Calculated properties

Crystal; Symmetry; Case; Method; Result; expt.
Ti3Hf3S2Se10; Cm; -; r²SCAN+D3(BJ); calculated E_g 0.2 eV; -
AlRu3U2; P63/mmc; -; PBEsol+SOC; electronic DOS in a window of about ±0.4 eV centered on the Fermi energy 1.656 states/eV per atom; -
C22H19NOSe; P1; at 2 GPa; HISS; calculated direct band gap 3.429 eV; -
As2S3; P-1; -1% biaxial strain in the (001) plane; MACE-MPA-0+D3(BJ) (machine-learned potential); cell volume per atom 24 Å3/atom; unstrained As2S3 (P-1): volume 24.42 Å³/atom (diffraction)